DFT results

r²SCAN predicts that the (01-11) surface of W2In in P-3m1 (remark: on (01−11), next to In and W) has a dissociation barrier of adsorbed N2 (r2SCAN) of 1.02 eV and an energy of the N2 dissociation transition state with the r2SCAN functional of 0.202 eV. r²SCAN gives GaY4N3 in P6_3/mmc, #194 a K0 of 123 GPa. PBEsol predicts that NbZr3C4 in R-3m, #166 has a modulus of elasticity in shear of 187 GPa and a Young's modulus of 451 GPa. rev-vdW-DF2 gives KTbS2 in R-3m (remark: 4f moments left out) a total magnetic moment per atom of 0.00 μB/atom. r²SCAN gives Mo2ZnO4 in Ima2, #46 a volume per atom of 10.9 Å³/atom. r²SCAN gives Zn15Nd2Ge2 in R-3m, #166 a K0 of 88 GPa. r²SCAN predicts that VBi15Ba8O48 in P312, #149 has a calculated bandgap of 1.71 eV. r2SCAN+rVV10 predicts that the (013) surface plane of příbramite (copper antimony diselenide) has a surface formation energy of 0.40 J/m^2. r2SCAN, averaged at 300 K, over all directions predicts that CuBe2GaS4 in I-42m has an avg. mh* of 0.99 mₑ. r²SCAN predicts that Y16CuSe15S16 in P1 has a volume per atom of 24.0 Å³/atom. r²SCAN predicts that Sn4Cu4Lu3 in Immm, #71 has a total magnetic moment per atom of 0.00 μB/atom. r²SCAN predicts that LaNi4Cu in P-6m2 has a K0 of 141 GPa. r²SCAN gives Al4Co5Mn in P4/mmm, #123 (remark: 63% if the elements aren't told apart) a Wulff area fraction of the main facet family of 33 %. RPBE predicts that As3Te4 in R-3m, #166 (remark: on (0001)) has an electrochemical double layer capacitance per unit area at the RPBE level of 14.3 μF/cm² and a potential of zero charge (RPBE) of -0.53 V. r²SCAN predicts that Ga2Rh3Sc in Cmmm, #65 has a crystal density of 9.49 g/cm³, an energy relative to competing phases of 30 meV per atom, a cohesive energy (E_coh) of 5.25 eV/atom and a D(EF) of 0.31 per eV per atom. r²SCAN gives K2Si4O9 in P-1 a volume per atom of 15.8 Å³/atom. Measurements on K2Si4O9 (P63/m) find a volume of 12.00 Å³/atom (diffraction). r2SCAN+U gives V2CrCsO7 in P2/c, #13 a surface oxygen vacancy formation energy of 3.60 eV. r²SCAN gives BiLa3O6 in Ibca, #73 a modulus of elasticity in shear of 35 GPa and a Young's modulus of 95 GPa. r2SCAN, against HSE06's band edges predicts that a Cr-for-Bi substitution (Cr_Bi) in V2Bi4O11 in P2_1/c, #14 has a donor level below the CBM of 1.49 eV, an acceptor level above the VBM of 2.78 eV and a trap depth of the deepest defect level, relative to the nearest band edge of 1.61 eV. r²SCAN predicts that cubic double perovskite MoCaBa2O6 has a total magnetic moment per atom of 0.00 μB/atom. revTPSS gives Cu2Ti3 in I4/mmm, #139 a volume per atom of 14.5 Å³/atom. HSE06 predicts that CdCuAgSiTe4 in I-4, #82 has a calculated minimum vertical gap between the valence and conduction bands of 1.16 eV, a calculated Eg (with SOC) of 0.94 eV, a crystal density of 5.71 g/cm³ and an energy relative to competing phases of 2 meV per atom. r2SCAN+rVV10 gives Sr2CdAs2 in Cmc21 a crystal density of 5.10 g/cm³, an energy relative to competing phases of -72 meV per atom and a cohesive energy (E_coh) of 3.42 eV/atom. r²SCAN gives the ZnRh3Mg2 (110) surface in Cmmm, #65 a work function of 4.02 eV.